Crystal; Symmetry; Case; Functional; Remark; Result; experiment
(100)-oriented FrNa2P surface; No. 59; slab thickness = 7.4 Å; DFT-PBEsol; -; work function 2.74 eV; -
(10-11)-oriented Ti surface; No. 191; slab thickness = 20.5 Å; hybrid DFT (HSE06); -; calculated band gap 0.00 eV; bulk Ti (P63/mmc): band gap 0 eV (a metal, no gap)
Zn3CuS4; No. 215; -; hybrid DFT (HSE06); -; volume 19.4 Å³ per atom; -
Ti2Co5Ag3; No. 156; -; DFT (r2SCAN); -; "density of states within about 0.4 eV of the Fermi level 0.825 states/eV per atom; spin polarisation near the Fermi level -41.62 %; largest spin moment on one atom 1.954 μB"; -
YRhBi2; P4/nmm; (100) surface, 4.5 Å film; hybrid DFT (HSE06); doubtful; calculated band gap 0.26 eV; -
Sr4Sb2O; I4mm; -; DFT (r2SCAN); -; "lattice constant a 4.984 Å; lattice constant c 17.37 Å; density 4.693 g/cm³; mean distance to the nearest neighbour 2.868 Å; mean distance from Sr to its nearest neighbour 2.714 Å"; -
L11 PdAg; R-3m; neutral Ag vacancy, 32-atom cell; DFT (LDA); -; density of states within about 0.4 eV of the Fermi level 0.564 states/eV per atom; -
La3AlO; No. 221; neutral interstitial hydrogen atom (H(i)), periodic cell with 40 atoms; DFT (r2SCAN); -; density of states within about 0.4 eV of the Fermi level 0.653 states/eV per atom; -
HfSnPt2Se8; No. 12; neutral selenium vacancy defect (Vac(Se)) (site 1 of 4), 24-atom supercell, referenced to the pure elements; OFR2; doubtful: it includes the strain energy of another functional's geometry; defect formation energy 2.14 eV; -
LiVF6; C2/m; -; hybrid DFT (HSE06); -; "calculated widest gap near the Fermi level 5.030 eV; calculated gap between filled and empty levels 5.030 eV"; -
(101)-oriented La2Hf2O5Se2 surface; No. 139; slab thickness = 4.0 Å; MACE-MPA-0 (machine-learned potential); -; surface energy 0.79 J/m²; -
Ge2Si3; Cm; neutral Ge vacancy (site 4 of 4), 30-atom cell, Ge-rich; AM05; doubtful: it includes the strain energy of another functional's geometry; defect formation energy 2.80 eV; -